Computed values

[MS0] Mg7In2(11-20) surface (space group P-31m), 5.5 Å film (remark: doubtful: the cells may differ in a second way, such as a distortion that only some of them made, so their differences needn't come from the stated change): electron work function = 3.79 eV
[rev-vdW-DF2] RuInI6 (space group C2), 2D sheet, 2 layers: electron work function = 5.74 eV
[r2SCAN+D4] 9R Li (space group R-3m), (0001) surface, 14.9 Å film: electron work function = 3.31 eV [lab value: Li (Im-3m): work function 2.9 eV]
[r2SCAN+rVV10] ZrNi4P2 (space group P42/mnm), (001) surface, 5.3 Å film: electron work function = 4.51 eV
[DFT-PBEsol] MgAuZn2(100) surface (space group I-4m2), 12.2 Å film: electron work function = 4.19 eV
[DFT-PBEsol] HfZrAg(110) surface (space group I4mm), 4.5 Å film: electron work function = 3.89 eV
[DFT (r2SCAN)] YNi4ZnSn2(11-20) surface (space group R-3m), 8.4 Å film: electron work function = 4.35 eV
[rVV10] V2Sn3Se10 (space group C2/m), sheet, 2 layers: electron work function = 5.70 eV
[optPBE-vdW] V4Ru3Co (space group P4/mmm), (110) surface, 10.5 Å film: electron work function = 4.82 eV
[r2SCAN+rVV10] ScSbSe3, lead-for-antimony substitution (Pb_{Sb}) in a sheet, 1 in 4 (remark: doubtful): electron work function = 6.04 eV
[DFT-PBEsol] Sc4ZrRh (space group C2/m), (110) surface, 9.4 Å film: electron work function = 3.06 eV
[hybrid DFT (HSE06)] L12 FePd3(311) surface (space group Pm-3m), 4.6 Å film (remark: doubtful: the cells may be in different spin or electronic states, so their differences needn't come from the stated change): electron work function = 4.70 eV
[DFT (LDA)] CaRh2Ge2(100) surface (space group I4/mmm), 8.2 Å film: electron work function = 4.41 eV
[DFT (r2SCAN)] WTiSi2(100) surface (space group Pmn2_1), 7.9 Å film: electron work function = 4.34 eV
[AM05] RuRh4Pt4, film, in (100) orientation,, about 8 Å thick (on the ordered crystal's own axes): electron work function = 4.62 eV
[DFT (r2SCAN)] YNb2O6(010) surface (space group C2/m), 5.7 Å film: electron work function = 3.04 eV
[DFT-PBEsol] ordered W0.25Mo0.75C(100) surface (space group Pmn2_1), 4.3 Å film: electron work function = 4.37 eV
[PBEsol+D3(BJ)] La3B2N4, film, in (100) orientation,, about 7 Å thick: electron work function = 2.75 eV
[hybrid DFT (HSE06)] NbRh(001) surface (space group Pmma), 14.4 Å film: electron work function = 4.38 eV
[DFT-PBEsol] YCo2Ga2(100) surface (space group I4/mmm), 6.0 Å film: electron work function = 4.12 eV
[hybrid DFT (HSE06)] Zr2TiGa2(101) surface (space group P4/mbm), 8.3 Å film (remark: doubtful): electron work function = 3.62 eV
[HSEsol] TiAu2Zn2 (space group Cmcm), (110) surface, 8.2 Å film: electron work function = 4.25 eV
[hybrid DFT (HSE06)] Zr2TiAl3(10-10) surface (space group P6_3/mmc), 9.3 Å film: electron work function = 3.86 eV
[HISS] Ta6Ni7(10-11) surface (space group R-3m), 8.2 Å film: electron work function = 4.32 eV